(C<sub>2</sub>H<sub>5</sub>ON)(As<sub>4</sub>O<sub>6</sub>) [No. 2] by HSE06+D3 -> computed least direct gap 5.30 eV, density 2.90 g/cm³, energy above competing phases 105 meV/atom
AsF<sub>8</sub>Sc [No. 14] by r2SCAN+rVV10 -> computed least direct gap 5.88 eV
Ga<sub>2</sub>SSe<sub>2</sub> [No. 9] by hybrid DFT (HSE06) -> computed least direct gap 2.72 eV, computed band gap with spin-orbit coupling 2.65 eV
Gd2UHfO8 [Pmm2] by hybrid DFT (HSE06) -> computed least direct gap 2.61 eV
AlFeMo<sub>2</sub>Na<sub>2</sub>O<sub>10</sub> [No. 156] by r2SCAN+U -> computed least direct gap 2.19 eV
luzonite (AsCu<sub>3</sub>S<sub>4</sub>) by hybrid DFT (HSE06) -> computed least direct gap 0.87 eV [observed: band gap = 1.2 eV]
AgBeLiS<sub>4</sub>Si [No. 7] by r2SCANh -> computed least direct gap 4.31 eV, computed band gap with spin-orbit coupling 4.11 eV, density 3.13 g/cm³, energy above competing phases 5 meV/atom
Gd<sub>2</sub>MoO<sub>5</sub> [No. 12] by DFT (r2SCAN) -> computed least direct gap 0.37 eV